Calculated properties

When Ba2TiSnO6 [#123] is calculated with LAK (remark: doubtful), the average electron effective mass is 0.78 m_0. We ran BLYP on Sc2V2NiCu [#123] and found that its DOS within ~0.2 eV of EF is 0.909 states/eV per atom. When HfSiC2 [#160] is calculated with SevenNet-l3i5 (machine-learned potential) (remark: doubtful: the cell is unstable against strain in DFT), the bulk modulus is 166 GPa. When Sc4Y3N7 [Cm] is calculated with PET-OMat-S (machine-learned potential), the bulk modulus is 170 GPa. We ran PET-MAD-S 1.6 (machine-learned potential) on Pb2SnS2Se [#44] (remark: without LO-TO splitting) and found that its top zone-centre optical mode is 201 1/cm. We ran MACE-MPA-0 (machine-learned potential) on InGa3N2Sb2 [#8] and found that its lowest optical-branch frequency at the BZ center (negative for an imaginary mode) is 23.48 1/cm. We ran GGA-PBE on CuCo5Te8 [#216] and found that its DOS within ~0.4 eV of EF is 0.483 states/eV per atom. When wüstite (FeO) ((001) in-plane biaxial strain of -2%) is calculated with LDA, the net magnetic moment μ is 1.84 μB per atom. We ran GGA-PBEsol on an isolated sheet of Hf2ZrS4Se2 (uniaxial strain of +0.8% parallel to the shortest primitive vector) and found that its ionisation energy is 6.01 eV. When Ba2SrTi3O9 [#156] is calculated with MACE-MPA-0+D3(BJ) (machine-learned potential), the atomic volume is 12.7 Å³ per atom. When LaMnSi2 [Cmcm] (-1% biaxial strain in the (100) plane) is calculated with AM05, the DOS within ~0.2 eV of EF is 0.482 states/eV per atom, the spin polarisation near the Fermi level is -24.37 % and the maximum site-projected spin moment is 1.848 μB. As measured, unstrained LaMnSi2 (Cmcm) has an ordered moment of 2.07 μB (for Mn, 2 K, neutron powder diffraction). We ran rSCAN on thortveitite-type Zn2V2O7 (-3.6% axial strain in the [100] direction) (remark: doubtful) and found that its harmonic mean of the directional hole effective masses is 2.960 m_0. We ran GGA-PBEsol on H2HgSnO4 [#26] ((001) in-plane biaxial strain of -1%) and found that its E_strained − E_unstrained is 1.383 meV atom⁻¹ and its average in-plane stress (σxx + σyy)/2 (tensile > 0) is -1.745 GPa. When Ni2AlFe [#123] (+1.5% axial strain in the [001] direction) is calculated with GGA-PBE, the net magnetic moment μ is 0.83 μB per atom. We ran MACE-MPA-0 (machine-learned potential) on Pb3ZrHf2O9 [#123] and found that its formation enthalpy is -2.65 eV atom⁻¹. We ran GGA-PBE on Na2TaNbO6 [#83] ((001) in-plane biaxial strain of +3%) and found that its calculated energy band gap is 1.86 eV. We ran LDA on BaSrO2 [R-3m] (+0.75% shear strain between [0001] and [11-20]) and found that its lowest optical-branch frequency at the BZ center (negative for an imaginary mode) is 81.63 1/cm and its average high-frequency dielectric constant is 4.207. We ran GGA-PBE on Cr2Co5Ge5 [#63] and found that its unit-cell edge length a is 4.834 Å, its b-axis length is 11.05 Å and its lattice parameter c is 11.71 Å. We ran LDA on O1-NiO2 [P-3m1] (-0.75% biaxial strain in the (0001) plane) and found that its atomic volume is 8.9 Å³ per atom. We ran GGA-PBE on MgCd2MnS4 [#6] and found that its harmonic mean of the directional hole effective masses is 0.531 m_0 and its maximum site-projected spin moment is 4.192 μB. We ran LDA on TlAl7 [#166] and found that its ρ is 4.616 g cm⁻³, its average distance from each atom to its closest neighbor is 2.809 Å, its unit-cell edge length a is 2.940 Å, its lattice parameter c is 56.69 Å and its avg. NN distance at the Tl site (12 neighbors) is 3.106 Å. We ran GW (G0W0 from PBE) on CaMgAsI [#25] and found that its calculated smallest valence-to-conduction band gap at the same k-point is 2.272 eV. We ran PBE+D3(BJ) on As8Te9 [#166] ((0001) in-plane biaxial strain of -1.5%) and found that its lattice strain perpendicular to the (0001) planes is 1.722 %. When t-HfO2 is calculated with LAK, the formation enthalpy is -3.90 eV atom⁻¹. In experiments on HfO2 (phase not stated), the formation enthalpy is -266 kcal/mol, or -3.84 eV/atom (298 K).